DFT results

Compound	Symmetry	Functional	Result	observed
rhombohedral Ca3Ta4O12F2	R-3m	DFT-r2SCAN	energy of formation -3.4 eV per atom	-
monoclinic BaZn3Al2	C2	DFT-r2SCAN	shear modulus 33 GPa; Young's modulus 83 GPa	-
cubic Mo3Sb	Pm-3n	DFT-r2SCAN	shear modulus 103 GPa; Young's modulus 270 GPa	-
infinite-layer SrCuO2	-	r2SCAN+U	calculated least direct gap 1.34 eV	SrCuO2 (Cmcm): optical gap = 1.42 eV (roughly, for light polarised along the Cu–O chains, at 300 K, by optical absorption and photoreflectance, on a single crystal)